With r2SCAN meta-GGA, we obtain for bismuth palladium selenide (BiPdSe) (P213) an atomic volume of 22.9 Å^3/atom.

With r2SCAN+rVV10, we obtain for CdSb2Se4 (R-3m) a frequency of the lowest-lying optic mode at the zone centre of 37 cm⁻¹, a highest Γ-point phonon frequency including LO–TO splitting of 205 cm⁻¹ and an average frequency of the IR-active modes of 73 cm⁻¹.

With r2SCAN meta-GGA, we obtain for lithium copper tantalum oxide (Li2CuTaO4) (P21/c) a total magnetic moment per atom of 0.00 μ_B/atom.

With r2SCAN+rVV10, we obtain for strontium aluminum telluride (SrAl2Te4) (I422) a density ρ of 4.68 g/cm3, a formation energy ΔEcp relative to the most competing phases of 14 meV atom⁻¹ and an atomization energy per atom of 3.76 eV per atom.

Calculations on Ba2CuHg (Fm-3m) with r2SCAN, from the optical spectrum yield a Drude plasma energy ħω_p of 4.65 eV.

Calculations on ZnAl3 (Pm-3m) with r2SCAN meta-GGA yield a total magnetic moment per atom of 0.00 μ_B/atom.

Calculations on bismuth sulfobromide (BiSBr) (Pnma) with PBE+D3 yield an atomic volume of 30.0 Å^3/atom. When it is measured, the volume is 26.00 Å³/atom (diffraction).

With r2SCAN meta-GGA, we obtain for ZnGeAsP (Pmc21) a CBM effective mass of 0.21 m₀.

Calculations on YCu2Ge2 (I4/mmm) with r2SCAN+rVV10 yield a density ρ of 7.27 g/cm3, a formation energy ΔEcp relative to the most competing phases of -50 meV atom⁻¹, an atomization energy per atom of 4.72 eV per atom and a density of states at the Fermi level of 0.22 per eV per atom.

With PET-OMATPES, in a cluster expansion on structures that the potential relaxed and DFT didn't, we obtain for CaNiCu2Zn2 intermetallic (Amm2) (pair: Cu Zn) an ordering energy from an MLIP-based cluster expansion of 14 meV atom⁻¹.

Calculations on LiCaVO4 (Imma) with r2SCAN meta-GGA yield a high-frequency dielectric constant of 3.47, a lowest optical phonon frequency of -216 cm⁻¹ and a highest Γ-point phonon frequency including LO–TO splitting of 929 cm⁻¹.

Calculations on sodium lithium hydride (NaLi2H3) (Immm) (gap: HSE06, wavelength: 589, thickness: 500) with r2SCAN meta-GGA yield a calculated Kane energy parameter of the lowest vertical band-to-band transition of 2.75 eV.

Calculations on WGaAl4 intermetallic (P6322) with phonons alone in PBEsol, at 300 K yield an electron mean free path λ (300 K) of 27.2 nm.

Calculations on lithium zinc silicide (Li4ZnSi2) (R-3m) (wavelength: 633, thickness: 10) with r2SCAN+rVV10 yield a colour coordinate a* of -1, a CIELAB yellow-blue coordinate b* of -10, a metric chroma (C*) of 10, a planar-surface αs of 60 %, a daylight transmittance at a film thickness of 10 nm of 41 % and a photon-energy span of the hyperbolic band of 0.50 eV.

With HSE06 hybrid DFT, we obtain for calcium lead sulfide (CaPbS2) (P4/mmm) a calculated bandgap of 1.00 eV.

With r2SCAN meta-GGA, we obtain for hafnium rhenium beryllium boride (HfReBeB) (Amm2) a r2SCAN resistivity of a square wire of width 8 nm at room temperature of 59.3 micro-ohm cm.

Calculations on Pb3GeS4 (R3m) with HSE06 hybrid DFT yield an enthalpy of formation of -0.48 eV per atom.

With r2SCAN meta-GGA, we obtain for Ge3SeS2 (Pnma) an enthalpy of formation of -0.24 eV per atom.

With r2SCAN+rVV10, we obtain for potassium magnesium bromide (K2MgBr4) (I4/mmm) a total magnetic moment per atom of 0.00 μ_B/atom.

With r2SCAN meta-GGA, we obtain for AuBrCl2 (C2/c) a Vzz(Cl) of 30.39 10²¹ V/m², a Cl quadrupolar asymmetry parameter ηQ of 0.08, a ³⁵Cl nuclear quadrupole resonance frequency of 30.06 MHz and a ³⁵Cl nuclear quadrupole coupling constant of 60.04 MHz.

With r2SCAN+rVV10, we obtain for lithium chromium tin selenide (LiCrSn2Se6) (C2/m) an enthalpy of formation of -0.70 eV per atom.

With r2SCAN meta-GGA, we obtain for TaH3As2O9 (C2) a total magnetic moment per atom of 0.00 μ_B/atom.

Calculations on Co2AsO6 (P312) with r2SCAN meta-GGA yield an atomic volume of 9.2 Å^3/atom.

Calculations on lanthanum yttrium silicide (LaY2Si2) (I4/mmm) with r2SCAN meta-GGA yield a total magnetic moment per atom of 0.00 μ_B/atom.

With r2SCAN meta-GGA, we obtain for strontium lanthanum tantalum oxide (Sr2LaTaO6) (P21/c) an atomic volume of 15.1 Å^3/atom.

Calculations on magnesium manganese boride (MgMnB4) (Pbam) with r2SCAN meta-GGA yield an atomic volume of 8.7 Å^3/atom.

Calculations on magnesium beryllium arsenide (MgBe2As2) (P-3m1) with HSE06 hybrid DFT yield a high-frequency dielectric constant of 9.46, a frequency of the lowest-lying optic mode at the zone centre of 100 cm⁻¹ and a highest Γ-point phonon frequency including LO–TO splitting of 507 cm⁻¹.

Calculations on α-zirconium monosilicide with PBEsol, fully quasi-harmonic yield a mean linear thermal expansion coefficient at room temperature (full QHA, PBEsol) of 7.4 10⁻⁶/K. As measured, ZrSi (phase not stated) has a linear thermal expansion coefficient of 8.3 10⁻⁶/K.

With r2SCAN meta-GGA, we obtain for tellurium dioxide (TeO2) (P212121) a high-frequency dielectric constant of 4.79. In experiments on TeO2 (alpha, tetragonal paratellurite, P41212), the electronic permittivity is 5.38 (single crystal, along c, 300 K, FT-IR reflectance).

With r2SCAN+rVV10, we obtain for LiNa5B2P4 (P-1) a density ρ of 1.76 g/cm3, a formation energy ΔEcp relative to the most competing phases of 36 meV atom⁻¹ and an atomization energy per atom of 3.32 eV per atom.

With r2SCAN meta-GGA, we obtain for Li2CuAl intermetallic (Fm-3m) a density ρ of 3.23 g/cm3, an atomization energy per atom of 2.67 eV per atom and a density of states at the Fermi level of 0.288 per eV per atom.

Calculations on scandium molybdenum carbide (Sc2Mo2C3) (C2/m) with r2SCAN meta-GGA yield a current spin polarization (I_maj − I_min)/(I_maj + I_min) of 0.0 %, a lowest plasma frequency ωp along any direction of 2.48 eV, a maximum plasma frequency over all directions of 4.17 eV, a mean ρλ of 20.3 10⁻¹⁶ Ω m², a ρ0λ along the optimal transport axis of 14.3 10⁻¹⁶ Ω m² and a (ρλ)_max (worst axis) of 34.3 10⁻¹⁶ Ω m².